Calculated properties

HgZnSnS₄ (I-4) by PET-OMat-S (machine-learned potential) → volume per atom 25.5 Å^3/atom
Rb₂Cs₂PBr (R-3m), in the unit cell of Rb₂Cs₂PCl by PET-MAD-S 1.6 (machine-learned potential) → Voigt–Reuss–Hill shear modulus 4.90 GPa, Hill-averaged Young's modulus 13.04 GPa, elastic constant C11 23.29 GPa, elastic constant C12 10.94 GPa, elastic constant C13 9.72 GPa, elastic constant C33 14.03 GPa
ordered AgCl₀.₅I₀.₅ (R-3m) by GGA-PBE → lattice parameter a 4.211 Å, unit-cell parameter c 20.00 Å, ρ 6.132 g/cm^3, average nearest-neighbour interatomic distance 2.917 Å
ordered PbS₀.₅Se₀.₅ (P4/mmm), ε_biax = +2.4% in the (110) plane by r2SCAN meta-GGA → computed lowest direct bandgap 0.674 eV; vs experiment: unstrained PbS0.5Se0.5 (alloy, Fm-3m): band gap 0.33 eV (300 K)
CdZn3SeTe3 (P3m1) by PBE+D3(BJ) (remark: doubtful: it includes the strain energy of another functional's geometry) → E_f -0.39 eV per atom
alpha-mercuric sulfide, ε_biax = -2% in the (0001) plane by revPBE+D3(BJ) (remark: without LO-TO splitting) → highest optical phonon frequency at Γ 310 cm^-1; vs experiment: unstrained HgS (P3121): highest zone-centre phonon 342 cm⁻¹ (Raman and infrared spectroscopy)
hafnium germanate (C2/m) by GGA-PBEsol → minimum optical phonon frequency ω_min at the Γ point (imaginary modes negative) 79.65 cm^-1, mean high-frequency relative permittivity 3.996, n_∞ (orientational average) 1.999
anatase (titania) by DFT-LDA → volume per atom 11.0 Å^3/atom; vs experiment: volume 11.36 Å³/atom (diffraction)
SrCrO₂ (P4/mmm) by GGA-PBE → maximum atom-resolved spin moment 3.048 μB
YCu4Al8 (I4/mmm), -1.5% biaxial strain in the (001) plane by PET-OMAD-S (machine-learned potential) → ΔE vs. the undeformed cell 4.054 meV per atom, mean in-plane stress (negative in compression) -3.029 GPa
CuPdNiGa (F-43m) by GGA-PBE → lattice parameter a 5.941 Å, ρ 9.453 g/cm^3, average nearest-neighbour interatomic distance 2.572 Å, minimum first-shell distance around Ga 2.572 Å, longest center-to-vertex distance in the Ga coordination polyhedron 2.572 Å
neodymium oxyselenide (P-3m1), (0001) in-plane biaxial strain of +2%, no out-of-plane cell relaxation by GGA-PBE → magnetization M 1.20 μB/atom
magnesium germanium nitride (R3m) by r2SCAN meta-GGA (remark: doubtful) → hole conductivity effective mass (directional harmonic mean) 0.538 m₀
InGa₅N₆ (Cm), ε = +3% along [100], all other strain components zero by GGA-PBEsol → average nearest-neighbour interatomic distance 1.976 Å, minimum first-shell distance around Ga 1.943 Å, longest center-to-vertex distance in the Ga coordination polyhedron 2.023 Å
SnGeTe2 (R-3m), +1% uniaxial strain along [11-20] by PET-OMat-S (machine-learned potential) → ΔE vs. the undeformed cell 0.402 meV per atom, applied uniaxial stress (σ > 0 for tension) 0.448 GPa
WTe2, sheet by r2SCAN meta-GGA → mean in-plane stiffness (2D Young's modulus) 92.15 N/m
BaAl₂TiO₆ (R32), 4 GPa by GGA-PBE → volume per atom 10.8 Å^3/atom
Co₇Zn₅BC₂ (Pmma) by GGA-PBE → E_f -0.01 eV per atom
ZrVN₂ (P-6m2) by PET-OMat-S (machine-learned potential) (remark: without LO-TO splitting) → highest optical phonon frequency at Γ 665 cm^-1
HfTaNbN₃ (P2₁/m), under uniaxial strain of -1.6% in the [100] direction by GGA-PBEsol → lattice parameter a 5.422 Å, lattice constant b 3.102 Å, unit-cell parameter c 7.669 Å, ρ 12.73 g/cm^3, average nearest-neighbour interatomic distance 2.171 Å, minimum first-shell distance around Ta 2.129 Å
ordered Ge₀.₅Si₀.₅O₂ (I-4), under uniaxial strain of -1% in the [100] direction by GGA-PBEsol (remark: doubtful) → hole conductivity effective mass (directional harmonic mean) 5.071 m₀
tetragonal BaCu₂S₂ by PET-OMat-S (machine-learned potential) → volume per atom 19.4 Å^3/atom; vs experiment: BaCu2S2 (Pnma): volume 19.67 Å³/atom (diffraction)
Cu3AgBr4 (P-43m), -1% biaxial strain in the (001) plane by GGA-PBE → volume per atom 25.4 Å^3/atom
Sc₅InN₆ (C2/m) by DFT-LDA → E_f -1.99 eV per atom
Ag₅In₃Sb₄ (Pmm2), ε_biax = -1.6% in the (001) plane by GGA-PBEsol → lattice parameter a 4.050 Å, lattice constant b 4.075 Å, unit-cell parameter c 16.38 Å, ρ 8.421 g/cm^3, average nearest-neighbour interatomic distance 2.927 Å, minimum first-shell distance around Ag 2.873 Å
perovskite strontium cobaltate, ε_biax = -1% in the (001) plane by GGA-PBEsol → ρ 6.031 g/cm^3, average nearest-neighbour interatomic distance 2.035 Å, minimum first-shell distance around Sr 2.647 Å, longest center-to-vertex distance in the Sr coordination polyhedron 2.675 Å, ε_zz (z normal to the (001) plane) 1.112 %; vs experiment: unstrained SrCoO3 (perovskite, Pm-3m): density 5.605 g/cm³ (from unit-cell volume)
TiTa₃C₄ (Pmmm), in the unit cell of ZrTa₃C₄ by GGA-PBE → average nearest-neighbour interatomic distance 2.252 Å, average nearest-neighbor distance at the 6-coordinate Ti site 2.259 Å
tungsten trisulphide (P4/nmm) by GGA-PBE → volume per atom 33.5 Å^3/atom
BaCuCrF₇ (C2) by PBE+U → E_f -3.06 eV per atom
ScGa₂AlO₆ (R3) by MACE-MPA-0+D3(BJ) (machine-learned potential) → B_0 199 GPa
ordered PdGe₀.₅Si₀.₅ (P4mm) by SevenNet-0 (machine-learned potential) → volume per atom 15.5 Å^3/atom
Mn₃Fe₃GaSi (R3m) by MACE-MPA-0 (machine-learned potential) → elastic constant C44 63.47 GPa